DFT results

SiO2 in Fd-3m, -0.5% biaxial strain in the (111) plane
functional: PBE+D3(BJ)
theoretical band-gap energy: 6.55 eV
measured: unstrained SiO2 (amorphous, fused silica): band gap 9.0 eV (298 K)

hcp Sc in P63/mmc
functional: r2SCAN+rVV10
atomic volume: 24.7 Å3/atom
measured: volume 24.97 Å³/atom (diffraction)

iron germanium sulfide (Fe2GeS4) in Fd-3m, no. 227, biaxially strained by +0.8% in the (001) plane
functional: PBEsol
density of states within about 0.4 eV of the Fermi energy: 0.576 states/eV per atom
strain energy per atom: 0.961 meV per atom
average in-plane stress (tensile positive): 1.302 GPa

Al3P2As in P3m1, no. 156, biaxially strained by +0.8% in the (0001) plane
functional: PBE
electron effective mass: 0.34 mₑ

Ti3GeO8 in P4/mmm, no. 123
functional: MACE-MPA-0 (machine-learned potential)
atomic volume: 9.3 Å3/atom

NaBiV2O6 in P1, no. 1
functional: PBE+U
largest single-site spin moment (m_max): 0.990 Bohr magnetons

Mg4ZrTiO8 in C2/m
functional: r2SCAN
theoretical band-gap energy: 3.41 eV

CrVO4 in P-421m, -1.2% biaxial strain in the (100) plane
functional: PBEsol+U
largest single-site spin moment (m_max): 2.773 Bohr magnetons
measured: unstrained CrVO4 (Cmcm): ordered moment 2.1 μB (powder, for Cr, 4.2 K, low-resolution neutron diffraction)

InAlPSb in Pmm2, no. 25, uniaxial strain ε = +1.2% along [001]
functional: PBEsol
atomic volume: 27.1 Å3/atom

TiCo2Ta in P4/mmm, no. 123, [001], [110] shear strain component = +3.6%
functional: LDA
magnetic moment per atom: 0.00 μB per atom

Hf4C3N in Cmmm, no. 65, +3% axial strain along [100] at fixed cross-section
functional: PET-OMAD-S (machine-learned potential)
strain energy per atom: 14.27 meV per atom
uniaxial normal stress (compression negative): 12.45 GPa

CuPt-ordered Ga0.5In0.5Sb
functional: PBE
theoretical band-gap energy: 0.00 eV
measured: Ga0.5In0.5Sb (alloy, F-43m): band gap 0.34 eV

aluminum nitride (AlN), uniaxial strain ε = -0.75% along [11-20]
functional: MACE-MPA-0+D3(BJ) (machine-learned potential)
atomic volume: 10.4 Å3/atom
measured: unstrained AlN (P63mc): volume 10.43 Å³/atom (diffraction)

BaSrZr2O6 in P4/mmm, no. 123
functional: PBE
polycrystalline shear modulus in the Voigt-Reuss-Hill approximation: 91.21 GPa
Young's modulus E in the Hill approximation: 227.9 GPa
single-crystal elastic constant C11: 301.4 GPa
single-crystal elastic constant C12: 78.06 GPa
single-crystal elastic constant C13: 76.12 GPa

MoCrO4 in Cmm2, no. 35, uniaxial strain ε = -1% along [100]
functional: PBE
distance from O to its farthest first-shell neighbor: 2.012 Å
mean strain normal to the load axis: 0.242 %

Zr2CoRuNi2Si4 in C222, no. 21
functional: PBE
density: 6.689 g/cm3
average nearest-neighbor distance: 2.399 Å
length of lattice vector a: 5.366 Å
b-axis length: 9.866 Å
cell length c: 5.367 Å
average Co-site bond length (4 nearest neighbors): 2.252 Å